{"compound": "Li2H2OTe", "space_group": "Pm", "method": "GGA-PBE", "E_f [eV per atom]": -0.91}
{"compound": "TiNb₆N₇", "space_group": "R-3m", "method": "GGA-PBEsol", "mass density [g/cm3]": 8.079, "average distance from each atom to its closest neighbor [Å]": 2.171, "length of lattice vector a [Å]": 3.064, "c [Å]": 53.33, "mean distance between the titanium site and the 6 closest atoms [Å]": 2.124}
{"compound": "Ca₃PH₃", "space_group": "Pm-3m", "method": "GGA-PBE", "reciprocal of the direction-averaged inverse hole effective mass [m_0]": 1.587}
{"compound": "CaCdZn₁₀", "space_group": "P6/mmm", "method": "PET-OMAD-S (machine-learned potential)", "volume per atom [Å³ per atom]": 16.4}
{"compound": "InPS₄", "space_group": "I-4", "method": "GGA-PBEsol", "reciprocal of the direction-averaged inverse hole effective mass [m_0]": 0.783}
{"compound": "RhPtO₄", "space_group": "Cmmm", "method": "MACE-MPA-0 (machine-learned potential)", "lowest ω_opt(Γ) (< 0 if imaginary) [1/cm]": 39.23}
{"compound": "SnSi3", "space_group": "P-4m2", "system": "on the lattice of GeSi3", "method": "PET-OMAD-S (machine-learned potential)", "remark": "without LO-TO splitting", "highest optical phonon frequency at Γ [1/cm]": 537}
{"compound": "rubidium chloride", "space_group": "Fm-3m", "system": "on the lattice of RbBr", "method": "GGA-PBEsol", "static relative permittivity": 8.2, "experimental value": "unstrained RbCl (Fm-3m): static permittivity 4.91 (298 K, at 5 kHz)"}
{"compound": "InFe2GaO6", "space_group": "P-3m1", "system": "+1.5% biaxial strain in the (10-10) plane", "method": "MACE-MPA-0 (machine-learned potential)", "ΔE vs. the undeformed cell [meV atom⁻¹]": 2.707, "average in-plane normal stress (+ tensile, − compressive) [GPa]": 2.447}
{"compound": "ordered Hf₀.₂₅Zr₀.₂₅Ti₀.₅O₂", "space_group": "P422", "system": "-4.5% uniaxial strain along [110], other dimensions held", "method": "r2SCAN meta-GGA", "ΔE vs. the undeformed cell [meV atom⁻¹]": 24.42, "stress along the uniaxial loading direction (positive for tension) [GPa]": -16.77}
{"compound": "BaCd₂Sb₂", "space_group": "P-3m1", "method": "GGA-PBE", "G_VRH [GPa]": 16.61, "polycrystalline Young's modulus (Hill) [GPa]": 43.18, "elastic constant C11 [GPa]": 67.96, "elastic constant C12 [GPa]": 22.53, "elastic constant C13 [GPa]": 21.45, "elastic constant C33 [GPa]": 57.54}
{"compound": "lutetium scandate", "space_group": "I4/mcm", "method": "MACE-MPA-0 (machine-learned potential)", "lowest ω_opt(Γ) (< 0 if imaginary) [1/cm]": -270.1}
{"compound": "zinc-blende gallium arsenide", "space_group": "F-43m", "system": "-2.4% biaxial strain in the (001) plane", "method": "PW91", "remark": "doubtful: the gap is so narrow that the bands may be crossed or inverted", "theoretical E_gap [eV]": 0.11, "experimental value": "unstrained GaAs (F-43m): band gap 1.43 eV (bulk)"}
{"compound": "LiInB2C2", "space_group": "Imm2", "method": "PET-OMAD-S (machine-learned potential)", "remark": "without LO-TO splitting", "highest optical phonon frequency at Γ [1/cm]": 1154}
{"compound": "Li2Cl3", "space_group": "R-3c", "method": "AM05", "DOS within ~0.2 eV of EF [states/eV per atom]": 1.024}
{"compound": "Au", "space_group": "Fm-3m", "system": "-1.5% biaxial strain in the (001) plane", "method": "PET-OMat-S (machine-learned potential)", "ΔE vs. the undeformed cell [meV atom⁻¹]": 0.432, "average in-plane normal stress (+ tensile, − compressive) [GPa]": -0.164}
{"compound": "ordered ZnS₀.₅Se₀.₅", "space_group": "P3m1", "system": "-1% biaxial strain in the (0001) plane", "method": "mBJ", "average electron effective mass [m_0]": 0.24}
{"compound": "Sc₅AlN₆", "space_group": "C2/m", "method": "GGA-PBE", "theoretical min. direct gap [eV]": 0.709}
{"compound": "WSnSe2Te2", "space_group": "P3m1", "method": "GGA-PBE", "DOS within ~0.2 eV of EF [states/eV per atom]": 0.359}
{"compound": "PrV₄Mn₄Co₄", "space_group": "I4/mmm", "method": "GGA-PBE", "volume per atom [Å³ per atom]": 13.4}
{"compound": "ordered CoNiSn₀.₅Si₃.₅", "space_group": "Fmm2", "method": "PET-OMat-S (machine-learned potential)", "B0 [GPa]": 149}
{"compound": "ordered WS₁.₂₅Se₀.₇₅", "space_group": "Pm", "method": "PBE+D3(BJ)", "mass density [g/cm3]": 8.541, "average distance from each atom to its closest neighbor [Å]": 2.437, "length of lattice vector a [Å]": 5.536, "lattice parameter b [Å]": 3.201, "c [Å]": 12.43, "∠(a, c) of the conventional cell [°]": 90.51}
{"compound": "diamond cubic silicon", "method": "DFT-LDA", "volume per atom [Å³ per atom]": 19.6, "experimental value": "volume 20.02 Å³/atom (298 K, diffraction)"}
{"compound": "TiSi3O8", "space_group": "C2/m", "system": "on the lattice of TiGe3O8", "method": "GGA-PBE", "average distance from each atom to its closest neighbor [Å]": 1.871, "mean distance between the silicon site and the 6 closest atoms [Å]": 1.900}
{"compound": "K₃Cl₂Br", "space_group": "P-3m1", "system": "+2% biaxial strain in the (0001) plane", "method": "GGA-PBE", "remark": "without LO-TO splitting", "highest optical phonon frequency at Γ [1/cm]": 120}
{"compound": "Hf₂Ti₃SiCN₃", "space_group": "Imm2", "method": "DFT-LDA", "DOS within ~0.2 eV of EF [states/eV per atom]": 0.412}
{"compound": "ScYTi₂O₆", "space_group": "R32", "system": "at 4.5 GPa", "method": "GGA-PBE", "DOS within ~0.2 eV of EF [states/eV per atom]": 0.392, "spin polarisation near the Fermi level [%]": 80.63, "maximum local spin moment [μB]": 0.723}
{"compound": "HfWO₅", "space_group": "Pmma", "method": "GGA-PBEsol", "distance from hafnium to the furthest atom in its first coordination sphere [Å]": 2.468}
{"compound": "ZnGePAs", "space_group": "R3m", "system": "+2% biaxial strain in the (0001) plane", "method": "DFT-LDA", "DOS within ~0.2 eV of EF [states/eV per atom]": 0.208, "mean Fermi velocity ⟨vF⟩ [10⁵ m/s]": 4.439, "ΔE vs. the undeformed cell [meV atom⁻¹]": 8.038, "average in-plane normal stress (+ tensile, − compressive) [GPa]": 2.987}
{"compound": "Li₂LuIn", "space_group": "Fm-3m", "method": "MACE-MPA-0 (machine-learned potential)", "volume per atom [Å³ per atom]": 19.4}
{"compound": "BiSbGa₂Te₆", "space_group": "Pm", "method": "vdW-DF-cx", "remark": "doubtful: it includes the strain energy of another functional's geometry", "E_f [eV per atom]": -0.15}
{"compound": "In2GaAl2P5", "space_group": "Imm2", "method": "GGA-PBEsol", "E_f [eV per atom]": -0.38}